First-principles data

TiNbTa4C6 [C2/m]
functional: r2SCAN+SOC
atomic volume: 11.0 A^3/atom

In2Al2NP3 [Amm2]
functional: PBEsol+D3(BJ)
atomic volume: 19.5 A^3/atom

Pd5In2Cu [I4/mmm]
functional: WC
atomic volume: 15.5 A^3/atom

CuAgCoBr4 [I-4]
functional: PBEsol
atomic volume: 26.3 A^3/atom

MoAs2 [C2/m], +1.6% (001) biaxial strain
functional: r2SCAN
atomic volume: 17.3 A^3/atom
experimental value: unstrained MoAs2 (C2): volume = 16.77 Å³/atom (diffraction)

TiAs2S6 [R3], -1.5% (0001) biaxial strain
functional: PET-OMAD-S+D3(BJ) (machine-learned potential)
atomic volume: 20.4 A^3/atom

La4Pt3O8 [I4/mmm]
functional: HSE06
atomic volume: 14.8 A^3/atom

CaCdO2 [P4/mmm]
functional: HSE12
atomic volume: 13.4 A^3/atom

Zr3GaC [Pm-3m]
functional: HSE03
atomic volume: 18.1 A^3/atom

Hf4AlAsN2 [P-6m2]
functional: MS-B86bl
atomic volume: 15.4 A^3/atom

CrFe2Pd2 [I4/mmm], under 1.5 GPa pressure
functional: PBEsol
remark: doubtful
atomic volume: 12.4 A^3/atom

AlInO2Cl2 [Pmm2]
functional: optB88-vdW
atomic volume: 17.3 A^3/atom

Ag3SO4F [P-43m], -3% strain applied along the [110] axis
functional: SevenNet-l3i5 (machine-learned potential)
atomic volume: 14.6 A^3/atom

Mg2V2O7 [C2/m]
functional: PBEsol
atomic volume: 12.0 A^3/atom
experimental value: Mg2V2O7 (P-1): volume = 12.13 Å³/atom (diffraction)

CsCl-type KH [Pm-3m], +1.2% (001) biaxial strain
functional: PBEsol
atomic volume: 19.1 A^3/atom
experimental value: unstrained KH (Fm-3m): volume = 23.15 Å³/atom (diffraction)

ScPdPtSn [F-43m]
functional: MS-PBEl
atomic volume: 17.5 A^3/atom

D022 VPt3 [I4/mmm], +3% (100) biaxial strain
functional: BEEF-vdW
atomic volume: 15.5 A^3/atom
experimental value: unstrained VPt3 (I4/mmm): volume = 14.36 Å³/atom (diffraction)

PtN2O2 [R-3m], under 3 GPa pressure
functional: rVV10
atomic volume: 12.8 A^3/atom

Al5PAsSb3 [Imm2], at 1 GPa
functional: PBEsol
atomic volume: 25.5 A^3/atom

Na2HOCl [P21/m]
functional: PBEsol+D3
atomic volume: 14.5 A^3/atom

CaRu2P2 [I4/mmm]
functional: BEEF-vdW
atomic volume: 16.4 A^3/atom

Ti2GaN [R3m]
functional: r2SCAN
atomic volume: 12.9 A^3/atom

ZrTi3S8 [R-3m]
functional: r2SCAN+rVV10
atomic volume: 20.3 A^3/atom

zinc-blende InP [F-43m]
functional: GFN1-xTB (tight binding)
atomic volume: 26.7 A^3/atom
experimental value: volume = 25.27 Å³/atom (diffraction)